Calculated properties

1. TlHgInCl6 (P312): PET-MAD-S 1.6 (machine-learned potential) (remark: without LO-TO splitting) highest optical phonon frequency at Γ 270 cm^-1
2. RbLuS2 (P63/mmc), on the lattice of RbScS2: HSE06 (remark: without LO-TO splitting) highest optical phonon frequency at Γ 320 cm^-1
3. Cu2SnS3 (Imm2, no. 44), at 12 GPa: LDA (remark: without LO-TO splitting) highest optical phonon frequency at Γ 413 cm^-1
4. CrRh2 (Cmcm, no. 63): SevenNet-0 (machine-learned potential) (remark: doubtful: it relaxed to a cell whose proportions differ from the given one's by over 8%; without LO-TO splitting) highest optical phonon frequency at Γ 250 cm^-1
5. BaLuO6Br (P312, no. 149), at 3 GPa: PBEsol (remark: without LO-TO splitting) highest optical phonon frequency at Γ 633 cm^-1
6. NiAs-type NbS, +1.5% biaxial strain in the (10-10) plane: HISS (remark: without LO-TO splitting) highest optical phonon frequency at Γ 382 cm^-1
7. B6NP5 (Pmm2, no. 25): PBEsol (remark: without LO-TO splitting) highest optical phonon frequency at Γ 915 cm^-1
8. ordered AlAs0.5P0.5 (R3m, no. 160): PET-OMat-S (machine-learned potential) (remark: without LO-TO splitting) highest optical phonon frequency at Γ 434 cm^-1
9. InAl5P6 (P3m1, no. 156): PBEsol (remark: without LO-TO splitting) highest optical phonon frequency at Γ 468 cm^-1
10. CuAu-ordered Ga0.5Al0.5N (P-4m2, no. 115), at 16 GPa: PBEsol (remark: without LO-TO splitting) highest optical phonon frequency at Γ 748 cm^-1
11. MgCdHgS3 (Cm, no. 8): r2SCAN (remark: without LO-TO splitting) highest optical phonon frequency at Γ 341 cm^-1
12. CuAlSnSe4 (I-4, no. 82), -2% biaxial strain in the (001) plane: PET-OMAD-S (machine-learned potential) (remark: without LO-TO splitting) highest optical phonon frequency at Γ 356 cm^-1
13. BaSrCa3Te5 (Cm): r2SCAN (remark: without LO-TO splitting) highest optical phonon frequency at Γ 185 cm^-1
14. H6O2ICl (R3m), -2% biaxial strain in the (0001) plane: HSE06+D3 (remark: without LO-TO splitting) highest optical phonon frequency at Γ 3100 cm^-1
15. Zn2LaCu (F-43m, no. 216): MACE-MPA-0 (machine-learned potential) (remark: without LO-TO splitting) highest optical phonon frequency at Γ 147 cm^-1
16. MoNi3 (P6_3/mmc, no. 194): SevenNet-0 (machine-learned potential) (remark: without LO-TO splitting) highest optical phonon frequency at Γ 265 cm^-1
17. TiPt2SSe5 (P3m1, no. 156): rVV10 (remark: without LO-TO splitting) highest optical phonon frequency at Γ 300 cm^-1
18. InGeGaTe3 (I4mm): LDA (remark: without LO-TO splitting) highest optical phonon frequency at Γ 141 cm^-1
19. ordered Sc0.6Al0.4N (R-3m, no. 166), +2% biaxial strain in the (0001) plane: CHGNet 0.3.0+D3(BJ) (machine-learned potential) (remark: without LO-TO splitting) highest optical phonon frequency at Γ 686 cm^-1
20. ZrNbWPd (Immm, no. 71): r2SCAN (remark: without LO-TO splitting) highest optical phonon frequency at Γ 247 cm^-1
21. MgNb2Ni3 (P4/mmm, no. 123), +1.6% biaxial strain in the (001) plane: PBEsol (remark: without LO-TO splitting) highest optical phonon frequency at Γ 286 cm^-1
22. In2Ga3BP6 (Pmm2): PBEsol (remark: without LO-TO splitting) highest optical phonon frequency at Γ 602 cm^-1
23. InS (C2/m, no. 12): r2SCAN+D3(BJ) (remark: without LO-TO splitting) highest optical phonon frequency at Γ 312 cm^-1 [expt.: InS (Pnnm): highest zone-centre phonon = 317.6 cm⁻¹ (single crystal, 300 K, Raman scattering)]
24. ordered Zn0.5Mg0.5Se0.25Te0.75 (R3m, no. 160), +2% uniaxial strain along [11-20], other dimensions held: r2SCAN (remark: without LO-TO splitting) highest optical phonon frequency at Γ 285 cm^-1